Calculated properties

- TiNbTaN3 (#8): DFT (PBEsol) wavenumber of the lowest-lying optical phonon at the Brillouin zone centre (negative if imaginary) 190.0 cm^-1, λe-ph 0.291, electron MFP at 300 K 5.230 nm; vs experimental value: TiNbTaN3 (alloy, Fm-3m): electron–phonon coupling constant = 0.61 (by McMillan's formula, McMillan formula from Tc and calorimetric Debye temperature)
- CuAlCl4 (I-4): DFT (r2SCAN) E_f -1.39 eV/atom
- In5AlAs6 (#115): DFT (PBEsol) VRH shear modulus G 27.73 GPa, Young's modulus (Voigt–Reuss–Hill average) 71.71 GPa, C11 100.3 GPa, C12 28.28 GPa, C13 45.32 GPa, C33 80.88 GPa
- Ta3NbAsSb3 (#8): DFT (PBEsol) volume 19.7 Å³ per atom
- SrNbOsGa (#216): CAM-B3LYP volume 18.2 Å³ per atom
- A15 Ta3Ge: AM05 (remark: doubtful: it includes the strain energy of another functional's geometry) E_f -0.21 eV/atom
- seleninyl fluoride (#29), at 4 GPa: r²SCAN+D3(BJ) (remark: without LO-TO splitting) highest-frequency Γ mode without LO–TO splitting 937 cm^-1
- KSeBiS (#8): AM05 (remark: doubtful: this method may have relaxed the cell to another structure than the given one) calculated energy gap 1.33 eV
- Li2MgSnSe3S (#1): N12 hole conductivity effective mass (directional harmonic mean) 0.613 m₀
- Cd2Zn2S3Te (R3m), -3% biaxial strain in the (0001) plane: DFT (r2SCAN) unit-cell parameter a 3.953 angstrom, cell length c 41.72 angstrom, theoretical density 5.112 g/cm³, average nearest-neighbour interatomic distance 2.427 angstrom, shortest bond length from S to its first coordination sphere 2.317 angstrom, longest S bond length in the first coordination shell 2.504 angstrom
- TaNb2V2 (#8): DFT (PBEsol) volume 15.8 Å³ per atom
- HfTiMoCu (#99): PET-OMat-S (machine-learned potential) bulk elastic modulus 135 GPa
- Mg4Se3O (#215): TM calculated energy gap 1.16 eV
- HfTi2SiO8 (Imm2), on the lattice of HfTi2GeO8: hybrid DFT (HSE06) calculated energy gap 3.35 eV
- magnesium metavanadate (#12): hybrid DFT (HSE06) wavenumber of the lowest-lying optical phonon at the Brillouin zone centre (negative if imaginary) 88.54 cm^-1
- CsRbCu4V2S8 (#6): optB88-vdW (remark: doubtful: it includes the strain energy of another functional's geometry) E_f -1.00 eV/atom
- Sb2AsS2 (#12), at 1 GPa: HSE12s+SOC calculated Eg^dir 0.629 eV
- ScInN2 (#156), -1.5% uniaxial strain along [1-100]: AM05 volume 14.7 Å³ per atom
- HfTiN2Br2 (#10): rVV10 calculated energy gap 0.85 eV
- LuScSi (#139): DFT (PBEsol) theoretical density 6.524 g/cm³, average nearest-neighbour interatomic distance 2.851 angstrom, unit-cell parameter a 4.107 angstrom, cell length c 14.97 angstrom, mean distance d_avg of the 5 nearest atoms from the Lu site 2.960 angstrom
- NaAg2InCl6 (#146), -4.5% biaxial strain in the (0001) plane, other dimensions held: hybrid DFT (HSE06) calculated energy gap 3.47 eV
- Hf2RuCu (#225), -0.8% uniaxial strain along [110]: DFT (PBEsol) volume 16.5 Å³ per atom
- Bi2As2STe5 (R3m), on the lattice of Bi2Sb2STe5: r²SCAN+rVV10 wavenumber of the lowest-lying optical phonon at the Brillouin zone centre (negative if imaginary) -28.15 cm^-1
- SnPbTi2O6 (#99): r²SCAN+rVV10 calculated energy gap 1.28 eV
- Ti2VNi (P4/mmm): DFT (r2SCAN) wavenumber of the lowest-lying optical phonon at the Brillouin zone centre (negative if imaginary) 169.7 cm^-1
- Mg2AsN3 (#36): DFT (r2SCAN) hole conductivity effective mass (directional harmonic mean) 1.315 m₀
- Zr3C2P (#194): PET-MAD-S 1.6 (machine-learned potential) bulk elastic modulus 174 GPa
- Ti2NbSb (P4/mmm): hybrid DFT (HSE06) density of states within about 0.2 eV of the Fermi energy 0.608 states/eV per atom, average vF 3.981 10⁵ m/s
- InGa2Al3As4BiSb (#8): hybrid DFT (HSE06) me* 0.08 m₀
- V3Cr4W5 (#44): DFT (PBEsol) polycrystalline longitudinal sound velocity 5.753 km/s, transverse acoustic velocity vT in polycrystalline form 3.011 km/s, Debye temperature from elastic constants 420.6 K
- MgZnSe2 (#156): HLE17 calculated Eg^dir 2.613 eV
- Mo2Ru4CuAl (#166): DFT (r2SCAN) unit-cell parameter a 4.279 angstrom, cell length c 20.97 angstrom, theoretical density 10.29 g/cm³, average nearest-neighbour interatomic distance 2.592 angstrom